Computed values

TlSeO3F (P21/m) by PBEsol → energy of formation -1.02 eV per atom
monoclinic Cd₂SSeTe₂Zn₂ (Pm) by PET-OMAD-S (machine-learned potential) → energy of formation -0.48 eV per atom
monoclinic KRbS₆ (C2/m) by LDA → energy of formation -0.53 eV per atom
trigonal PtSSnTe₃ (P3m1) by HSE06+D3(BJ) → energy of formation -0.39 eV per atom
orthorhombic AlCoNiTi (Pmmm) by r2SCAN → energy of formation -0.48 eV per atom
monoclinic Ca₂O₈Sn₃ (C2/m) by LDA → energy of formation -2.51 eV per atom
tetragonal AgBa₂Ca₆Zn₃ (I4mm) by PBEsol → energy of formation -0.14 eV per atom
La2RuPd (Amm2) by OFR2 (remark: doubtful: it includes the strain energy of another functional's geometry) → energy of formation -0.48 eV per atom
CuAu-type CuInTe₂ by HSE06 (remark: doubtful: it includes the strain energy of another functional's geometry) → energy of formation -0.42 eV per atom [experiment: CuInTe2 (I-42d): formation enthalpy -107.1 kJ/mol]
orthorhombic CKN (Pnma) by PBEsol → energy of formation -0.16 eV per atom [experiment: CKN (Fm-3m): formation enthalpy -0.3904 eV/atom (298 K)]
AgTl3As2Se2 (P-4m2) by PET-OMAD-S (machine-learned potential) → energy of formation 0.00 eV per atom
monoclinic Bi₄CdSr₄Zn (Cm) by SevenNet-l3i5+D3(BJ) (machine-learned potential) (remark: doubtful: it relaxed to a cell whose proportions differ from the given one's by over 8%) → energy of formation -0.69 eV per atom
monoclinic Lu₄N₂SSeTe (Cm) by vdW-DF-C09 (remark: doubtful: it includes the strain energy of another functional's geometry) → energy of formation -1.92 eV per atom
La4Se3S (Pm-3m) by PBEsol → energy of formation -2.07 eV per atom
rhombohedral InSc₂Te (R3m) by MACE-MPA-0 (machine-learned potential) → energy of formation -0.65 eV per atom
CdI2-type Se₂Sn by r2SCAN+rVV10 → energy of formation -0.46 eV per atom [experiment: formation enthalpy -120 kJ/mol, or -0.43 eV/atom (298 K, thermochemical tables)]
cubic F₆LiRb₂Sc (Fm-3m) by HSE06 → energy of formation -3.48 eV per atom
trigonal MgS₅Se₃Zn₇ (P3m1) by AM05 (remark: doubtful: it includes the strain energy of another functional's geometry) → energy of formation -0.76 eV per atom
trigonal AlAs₄Sb₃ (P3m1) by PBEsol → energy of formation 0.08 eV per atom
B7P4Sb3 (R3m) by r2SCAN+D3(BJ)-ATM+SOC (remark: doubtful: it includes the strain energy of another functional's geometry) → energy of formation 0.01 eV per atom
YPd2Sn (Fm-3m) by MACE-MPA-0 (machine-learned potential) → energy of formation -0.88 eV per atom
tetragonal CIn₂Ru₂Y (P4/mmm) by LDA (remark: doubtful: it includes the strain energy of another functional's geometry) → energy of formation -0.12 eV per atom
tetragonal AlCTi (P4/nmm) by PBEsol → energy of formation -0.51 eV per atom
Zn5STe4 (Imm2) by r2SCAN → energy of formation -0.62 eV per atom
trigonal KNaP₂Zn₂ (P-3m1) by LDA → energy of formation -0.46 eV per atom
tetragonal AgCd₂InSe₄ (I-42m) by PBEsol → energy of formation -0.47 eV per atom
ZnIr2Sn2 (P-3m1) by r2SCAN → energy of formation -0.23 eV per atom
hexagonal BaBiLi (P-6m2) by r2SCAN → energy of formation -0.97 eV per atom
rhombohedral CuNiSi₄ (R-3m) by r2SCAN → energy of formation -0.04 eV per atom
orthorhombic Ag₂GaGeSr (Imm2) by r2SCAN+SOC (remark: doubtful: it includes the strain energy of another functional's geometry) → energy of formation -0.34 eV per atom
rhombohedral GaLa₂Te (R-3m) by PET-MAD-S 1.6 (machine-learned potential) → energy of formation -1.16 eV per atom
orthorhombic Ba₂CuO₃ (Immm) by optB88-vdW → energy of formation -2.43 eV per atom